DFT results

r²SCAN predicts that Sc17Ti18N36 [#119] has a heat of formation of -2.00 eV/atom. r²SCAN predicts that LaMg2TaN4 [I-42m] has a heat of formation of -1.33 eV/atom. r²SCAN gives CdMn5Al4As4Se6 [#6] a heat of formation of -0.79 eV/atom. HSE06 gives Ba6Cu3Sn3SbTe16 [#161] a heat of formation of -0.95 eV/atom. r2SCAN+rVV10 gives YBiZrO5 [#160] a heat of formation of -3.00 eV/atom. r2SCAN+U gives Hg3MoO6 [R-3] a heat of formation of -0.94 eV/atom. r2SCAN+U gives Li2CrO3 [#36] a heat of formation of -2.17 eV/atom. Experiment gives MgTi2O5 (Cmcm) a formation enthalpy of -3.251 eV/atom (298 K, NIST-JANAF thermochemical tables). r2SCAN+U predicts that karrooite (MgTi2O5) [#63] (spin polarization neglected) has a heat of formation of -3.27 eV/atom. r²SCAN predicts that Na2Pt3Sb [P63/mmc] has a heat of formation of -0.48 eV/atom. r²SCAN predicts that AcTiO3 [Pm-3m] has a heat of formation of -3.50 eV/atom. r2SCAN+rVV10 gives HgAsP [Pna21] a heat of formation of 0.04 eV/atom. PBEsol predicts that LiGaTi2O6 [C2/m] has a heat of formation of -2.63 eV/atom. rev-vdW-DF2 predicts that TiSCl [#59] has a heat of formation of -1.66 eV/atom. Measurements on NaBO2 (R-3c) find a formation enthalpy of -977 kJ/mol (298 K). r²SCAN gives NaBO2 [#176] a heat of formation of -2.37 eV/atom. r2SCAN+rVV10 gives Ba16NiZn2Si29 [#25] a heat of formation of -0.46 eV/atom. r²SCAN gives Ba6V4SeS15 [#160] a heat of formation of -1.69 eV/atom. HSE06 predicts that InAl7N8 [#8] has a heat of formation of -1.27 eV/atom. r2SCAN+rVV10 gives LiInF2 [#140] a heat of formation of -2.46 eV/atom. optB86b-vdW predicts that Pt4Zn2Ga [#71] has a heat of formation of -0.47 eV/atom. r²SCAN gives Mo7Tc [Im-3m] a heat of formation of 0.01 eV/atom. r2SCAN+U+rVV10 gives Cu(CO)(N2)(BF4) [#8] a heat of formation of -1.66 eV/atom. r²SCAN predicts that ZnNi2O3 [#164] has a heat of formation of -1.28 eV/atom. r²SCAN gives Mg2AsH [#122] a heat of formation of -0.27 eV/atom. r²SCAN predicts that LiCuO2 [#12] has a heat of formation of -1.25 eV/atom.